First-principles data

compound; symmetry; method; result; experiment
BaCaGe; Pnma; DFT (r2SCAN); "ε∞ 14.27; lowest Γ-point optical vibrational wavenumber 50 1/cm; maximum zone-center phonon frequency with LO-TO splitting 193 1/cm"; -
NaTlBi₂Se₄; R3̄m; DFT (r2SCAN); "ε∞ 11.67; lowest optical phonon frequency 29 1/cm; maximum zone-center phonon frequency with LO-TO splitting 195 1/cm; average Born effective charge of Tl 2.10 e; highest principal index of refraction 3.63"; -
Bi2S3; Pnma; DFT (r2SCAN); ε∞ 11.35; Bi2S3 (orthorhombic, Pnma): electronic permittivity = 10.9
BiSbTeSe₂; R3m; DFT (r2SCAN); ε∞ 22.18; BiSbTeSe2 (alloy, R-3m): electronic permittivity = 35 (in the basal plane, infrared reflectance and interference fringes)